First-principles data

formula, symmetry, system, theory, remark, highest Γ-point phonon frequency [1/cm], lab value
Rb2PI5, I4mm, -, hybrid DFT (HSE06), without LO-TO splitting, 344, -
tetragonal Al₄As₂PSb, I-4, lattice fixed to that of Ga₄As₂PSb, DFT (r2SCAN), without LO-TO splitting, 399, -
orthorhombic Ge₅Si₂C, Cmm2, P = 4 GPa, DFT (r2SCAN), without LO-TO splitting, 618, -
tetragonal TlHSe, I4mm, -, rev-vdW-DF2, without LO-TO splitting, 2176, -
rhombohedral Mg₂RuGa₃, R-3m, -, DFT (r2SCAN), without LO-TO splitting, 314, -
monoclinic AgGaSeTe, Cc, -, DFT (r2SCAN), without LO-TO splitting, 229, -
tetragonal Li₂SiN₂, I4/mmm, -, AM05, without LO-TO splitting, 1230, -
tetragonal ordered ZnS₀.₈Te₀.₂, I-4m2, -, DFT-PBEsol, without LO-TO splitting, 318, -
triclinic SrCu₂SiS₃Se, P1, +1.6% isotropic strain within the (001) plane, DFT-PBEsol, without LO-TO splitting, 490, -
hexagonal BaAuO₂, P6₃/mmc, under +1.12% shear between [0001] and [11-20], MACE-MPA-0 (machine-learned potential), without LO-TO splitting, 650, -
hexagonal WGe₂, P6₂22, lattice fixed to that of CrGe₂, CHGNet 0.3.0 (machine-learned potential), without LO-TO splitting, 230, -
orthorhombic Sr₃GeO₄, Amm2, -, DFT-PBEsol, without LO-TO splitting, 525, -
CdHg3O4, Pm, -2% biaxial strain in the (010) plane, r2SCAN+D3(BJ), without LO-TO splitting, 608, -
trigonal Hf₃SSe₃Te₂, P3m1, -, rVV10, without LO-TO splitting, 275, -
orthorhombic Al₂TaAsO₈, Cmmm, -, SevenNet-l3i5 (machine-learned potential), without LO-TO splitting, 859, -
orthorhombic NbAu, Cmme, -, DFT-PBEsol, without LO-TO splitting, 240, -
tetragonal SrRhIrGe₂, I-4m2, -, DFT-PBEsol, without LO-TO splitting, 255, -
tetragonal MgTe, P4₂/mnm, P = 4 GPa, PET-OMat-S (machine-learned potential), doubtful: the result may have an error that comes from the set-up or the analysis; without LO-TO splitting, 206, -
In3GaSb4, P-4m2, -, PET-OMat-S (machine-learned potential), without LO-TO splitting, 190, -
Ba2AuSb, Fm-3m, -, DFT-PBEsol, without LO-TO splitting, 102, -
TiCu2Al, Fm-3m, +1% biaxial strain in the (110) plane, EAM (force field), without LO-TO splitting, 243, -
tetragonal CaLa₂Hg₃, P4/mmm, -, HISS, without LO-TO splitting, 154, -
hexagonal Al₅C₃N, P6₃mc, +3% isotropic strain within the (10-10) plane, DFT (r2SCAN), without LO-TO splitting, 826, "unstrained Al5C3N (P63mc): highest zone-centre phonon 855 cm⁻¹ (powder, Raman backscattering)"
NbOsBi, F-43m, -, DFT-PBEsol, without LO-TO splitting, 179, -